Computed values

Task: estimate the MACE-MPA-0 (machine-learned potential) result for ThFe4Al8 (space group I4/mmm).
Answer: average volume per atom 15.0 A^3/atom

Q: What does SevenNet-l3i5+D3(BJ) (machine-learned potential) give for Hf3ZrO8 (space group P1) (remark: without LO-TO splitting)?
A: The highest Γ-point phonon frequency is 744 cm^-1.

Q: What does DFT-PBE give for Nb2TaVO8 (space group Cmm2) (remark: not the ground state)?
A: The density of electronic states g(E) within roughly 0.4 eV on either side of the Fermi level is 0.463 states/eV per atom, the spin polarization near the Fermi level is 29.78 % and the maximum local spin moment is 1.946 μ_B.

Q: What does revPBE give for MoO2Se (space group P4/mmm) (at 15 GPa)?
A: The average volume per atom is 16.9 A^3/atom.

Task: estimate the SevenNet-0 (machine-learned potential) result for GdPtBi (space group P42/mmc).
Answer: modulus of rigidity (Hill average) 20.85 GPa, aggregate Young's modulus Y (VRH) 58.12 GPa, elastic modulus C11 108.9 GPa, elastic modulus C12 88.84 GPa, elastic modulus C13 72.02 GPa and elastic modulus C33 139.0 GPa

Task: estimate the AM05 result for rutile SnO2 (space group P42/mnm) (+1.2% shear strain between [100] and [001]) (remark: without LO-TO splitting).
Answer: highest Γ-point phonon frequency 717 cm^-1
Measurements on unstrained SnO2 (rutile, P42/mnm) find a highest zone-centre phonon of 779.5 cm⁻¹ (powder, 80 K, Raman spectroscopy).

Q: What does DFT-PBE give for ScGaN2 (space group P-3m1) (on the lattice of ScAlN2)?
A: The theoretical Eg (direct) is 0.936 eV.

Task: estimate the DFT (LDA) result for MgCoO2 (space group Pmmm) (+1% biaxial strain in the (100) plane).
Answer: a 2.831 Å, b-axis lattice constant 2.999 Å, c-axis length 4.197 Å, density ρ 5.369 g cm⁻³, mean nearest-neighbour distance 2.062 Å and shortest Mg–neighbor distance in the first coordination shell 2.062 Å

Task: estimate the HSE06@PBE result for MgZn5Se6 (space group R3).
Answer: theoretical energy band gap 2.53 eV

Task: estimate the DFT (r2SCAN) result for a sheet of MoSe2.
Answer: ionization energy 5.57 eV

Q: What does AM05 give for B3AlN2As2 (space group P3m1)?
A: The density of electronic states g(E) within roughly 0.2 eV on either side of the Fermi level is 0.037 states/eV per atom.

Task: estimate the DFT-PBE result for Hf2NbCr2C5 (space group R3m) (without spin polarization).
Answer: a 3.160 Å, c-axis length 36.71 Å, density ρ 9.632 g cm⁻³ and mean nearest-neighbour distance 2.176 Å

Task: estimate the B3LYP result for Sn3SSeTe (space group C2) (C2 order with 57% unlike pairs) (remark: doubtful: it includes the strain energy of another functional's geometry).
Answer: energy per atom referenced to the Imm2 atomic arrangement -0.047 meV atom⁻¹

Q: What does PET-OMat-S (machine-learned potential) give for Ge4C (space group C2/m)?
A: The modulus of rigidity (Hill average) is 54.75 GPa and the aggregate Young's modulus Y (VRH) is 134.1 GPa.

Q: What does DFT-PBEsol give for CsCl-type OsSi (remark: doubtful)?
A: The density of electronic states g(E) within roughly 0.2 eV on either side of the Fermi level is 0.147 states/eV per atom.

Task: estimate the MACE-MPA-0 (machine-learned potential) result for NiAg2Al5 (space group Pmm2) (under biaxial strain of +2.4% in the (001) plane).
Answer: average volume per atom 15.9 A^3/atom

Task: estimate the DFT (LDA) result for a sheet of PbTiBr6 (+3.2% uniaxial strain along a shortest lattice vector, other dimensions held).
Answer: mean nearest-neighbour distance 2.543 Å, separation of the outermost nuclei along the surface normal 2.962 Å, shortest Ti–neighbor distance in the first coordination shell 2.484 Å and distance from titanium to the furthest atom in its first coordination sphere 2.496 Å

Task: estimate the DFT (r2SCAN) result for spinel Sc2MnSe4 (-1.5% strain applied along the [001] axis).
Answer: maximum local spin moment 4.338 μ_B
Experiment gives unstrained Sc2MnSe4 (Fd-3m) an ordered moment of 3.57 μB (for Mn, 1.25 K, neutron powder diffraction).

Q: What does MACE-MPA-0 (machine-learned potential) give for Fe3RhCo2 (space group Pmma)?
A: The formation energy from the elements is -0.04 eV/atom.

Task: estimate the PBE+D3(BJ) result for MoW3S8 (space group Imm2) (+2.4% strain along the [001] axis, no transverse cell relaxation).
Answer: theoretical energy band gap 0.82 eV
In the lab, Mo0.25W0.75S2 (alloy, P63/mmc) shows a band gap of 2.27 eV (1 layer, 300 K, scanning tunnelling spectroscopy).

Task: estimate the SevenNet-l3i5 (machine-learned potential) result for LaScO3 (space group P3m1) (remark: without LO-TO splitting).
Answer: highest Γ-point phonon frequency 559 cm^-1

Task: estimate the PW91 result for Cu3Au-type PdCu3 (remark: doubtful).
Answer: average band velocity magnitude at EF 6.643 10⁵ m/s

Q: What does PBE+D3(BJ) give for Cd2AsPTe6 (space group P31m)?
A: The formation energy from the elements is -0.01 eV/atom.

Task: estimate the DFT-PBEsol result for a nanosheet of SiP (same cell size and shape as GeP).
Answer: mean nearest-neighbour distance 2.294 Å, separation of the outermost nuclei along the surface normal 4.593 Å and ⟨d⟩ from the Si site to its 4 NNs 2.318 Å

Task: estimate the DFT-PBE result for Cd5ZnS6 (space group R3) (-3% biaxial strain in the (0001) plane).
Answer: electron band mass 0.14 m_0

Task: estimate the SevenNet-0+D3(BJ) (machine-learned potential) result for BaSrCuO3 (space group Imm2).
Answer: bulk modulus B0 94 GPa

Task: estimate the DFT-PBE result for Y4S5O (space group Cm).
Answer: formation energy from the elements -2.29 eV/atom

Q: What does DFT-PBEsol give for Hf2ZrTiO8 (space group P-42m) (remark: doubtful)?
A: The electron band mass is 1.96 m_0.

Task: estimate the WC result for MgMnGe (space group P4/nmm).
Answer: total magnetic moment per atom 0.67 μB per atom

Task: estimate the DFT-PBEsol result for NaLuS2 (space group R-3m).
Answer: average volume per atom 21.2 A^3/atom
As measured, it has a volume of 21.69 Å³/atom (300 K, diffraction).

Q: What does MACE-MPA-0 (machine-learned potential) give for NaScMn4As4 (space group C2/m) (-1% biaxial strain in the (010) plane)?
A: The strain energy Es is 1.010 meV atom⁻¹ and the mean in-plane stress σ∥ (positive = tensile) is -1.006 GPa.

Q: What does DFT-PBE give for B11 TiCu (pressurized to 8 GPa)?
A: The a is 3.064 Å, the c-axis length is 5.829 Å, the density ρ is 6.760 g cm⁻³, the mean nearest-neighbour distance is 2.559 Å, the shortest Cu–neighbor distance in the first coordination shell is 2.521 Å and the distance from copper to the furthest atom in its first coordination sphere is 3.109 Å.
In experiments on TiCu (θ-TiCu, P4/nmm) at ambient pressure, a = 3.118, c = 5.921 Å. In experiments on TiCu (amorphous) at ambient pressure, the density is 6.25 g/cm³.